Rb2GeClI5 in I4mm, at 2 GPa by PET-MAD-S 1.6 (machine-learned potential) → V/N 35.0 Å³ per atom
W2N in R-3m by LDA → V/N 11.8 Å³ per atom
MnGeO3 in R3c by PBE → V/N 10.4 Å³ per atom; vs observed: MnGeO3 (Pbca): volume 12.20 Å³/atom (diffraction)
rhombohedral bismuth selenide in R3̄m, no. 166, +2% isotropic strain within the (0001) plane by LDA → strain energy E_s 6.085 meV/atom, average in-plane normal stress (+ tensile, − compressive) 1.754 GPa
SnZn2S3 in P3m1 by PBEsol → ΔH_f -0.56 eV per atom
Pt2PdNiSi4 in Pm by r2SCAN (remark: doubtful: it includes the strain energy of another functional's geometry) → ΔH_f -0.60 eV per atom
SnCdO₂ in P4mm, no. 99, at 1.5 gigapascals by HSE06@PBE → theoretical energy band gap 0.96 eV
Cu2MnSiO4 in Pc by r2SCAN → net spin moment 0.62 Bohr magnetons per atom
spinel cadmium thioaluminate by PBEsol+D3 → ΔH_f -1.12 eV per atom
Si₇C in Amm2, no. 38, -1.2% isotropic strain within the (001) plane by r2SCAN → V/N 17.1 Å³ per atom
Al₂Cu in P3̄m1, no. 164, +1.5% [11̄00] uniaxial strain, lateral dimensions fixed by revPBE → lowest q = 0 optical phonon frequency ν_opt (minus sign if imaginary) 154.1 cm⁻¹
rock-salt LaAs in Fm-3m, -1.2% biaxial strain in the (001) plane by PBE → ρ 6.104 g/cm3, mean nearest-neighbour distance 3.059 Å, distance from arsenic to the closest atom in its first coordination shell 3.059 Å, longest As–X distance (X = first-shell neighbor) 3.108 Å, ε_⊥ (normal to the (001) plane) 0.374 %
Cd₂InGaAl₂O₈ in Pm, no. 6 by PBE → lattice parameter along the a axis 5.678 Å, unit-cell parameter b 3.277 Å, c-axis lattice parameter 9.266 Å, ρ 5.810 g/cm3, mean nearest-neighbour distance 1.987 Å, β (conventional cell) 101.4 degrees
MnFePd3Ni3 in P4mm by WC → density of states N(E) averaged over approximately E_F ± 0.2 eV 0.704 states/eV per atom, spin polarization around the Fermi energy -48.34 %, maximum local spin moment 3.496 Bohr magnetons
Hf₃S₅Te, atomically thin sheet, strained +3% along both in-plane axes by PBEsol → conduction band minimum below the vacuum level 4.89 eV
VNbCN in R3m, no. 160, -1.6% isotropic strain within the (0001) plane by r2SCAN → density of states N(E) averaged over approximately E_F ± 0.2 eV 0.401 states/eV per atom, ⟨v_F⟩ 4.897 10⁵ m/s, strain energy E_s 10.05 meV/atom, average in-plane normal stress (+ tensile, − compressive) -10.13 GPa
InAl₂GaPAs₃ in Pm, no. 6, +1.5% isotropic strain within the (001) plane by PBE (remark: doubtful) → harmonic mean of the directional hole effective masses 0.131 m0
Zn₂BiBr in R3̄m, no. 166, at 2 gigapascals by r2SCAN → V/N 23.7 Å³ per atom
CsNa₂ in P6₃/mmc, no. 194 by PW91 → density of states N(E) averaged over approximately E_F ± 0.4 eV 0.580 states/eV per atom
ordered CdS₀.₇₅Se₀.₂₅ in P3m1, no. 156, -1% isotropic strain within the (0001) plane by B3LYP → theoretical energy band gap 1.86 eV
CaGe2 in P63mc by LDA → V/N 22.3 Å³ per atom
Ba4CaO5 in I4/mmm by rigid-ion Morse (force field) → V/N 19.5 Å³ per atom
VTaSe₄ in Cmmm, no. 65, -0.75% axial strain in the [001] direction by PBE → theoretical energy band gap 0.00 eV
Rb6GaAlO6 in Cm by HSE06@PBE → theoretical energy band gap 3.98 eV